Simulation summary

Experimentally, NaCl (Fm-3m) has a highest zone-centre phonon of 164 cm⁻¹ (film, far-infrared transmission). At the LDA level, NaCl (-1.5% biaxial strain in the (001) plane) (remark: without LO-TO splitting) shows a top zone-centre optical mode of 218 cm-1.
According to PET-OMat-S (machine-learned potential), AlRu2Mo3 [#123] (remark: without LO-TO splitting) has a top zone-centre optical mode of 338 cm-1.
At the PET-OMAD-S (machine-learned potential) level, AlAu2Hf [#225] (remark: without LO-TO splitting) shows a top zone-centre optical mode of 201 cm-1.
At the GGA-PBEsol level, AgSc3N [#221] (remark: without LO-TO splitting) shows a top zone-centre optical mode of 440 cm-1.
Experiment gives unstrained SiC (3-layer polytype, F-43m) a highest zone-centre phonon of 795 cm⁻¹ (Raman). At the LDA level, SiC [P-6m2] (-0.5% biaxial strain in the (0001) plane) (remark: without LO-TO splitting) shows a top zone-centre optical mode of 1040 cm-1.
As measured, AlN (F-43m) has a highest zone-centre phonon of 646 cm⁻¹ (film, infrared spectroscopic ellipsometry). At the PET-OMAD-S (machine-learned potential) level, AlN (remark: without LO-TO splitting) shows a top zone-centre optical mode of 712 cm-1.
According to GGA-PBEsol, YKS2 [#166] (remark: without LO-TO splitting) has a top zone-centre optical mode of 269 cm-1.
According to MACE-MPA-0 (machine-learned potential), AlNiRhTi [#99] (remark: without LO-TO splitting) has a top zone-centre optical mode of 342 cm-1.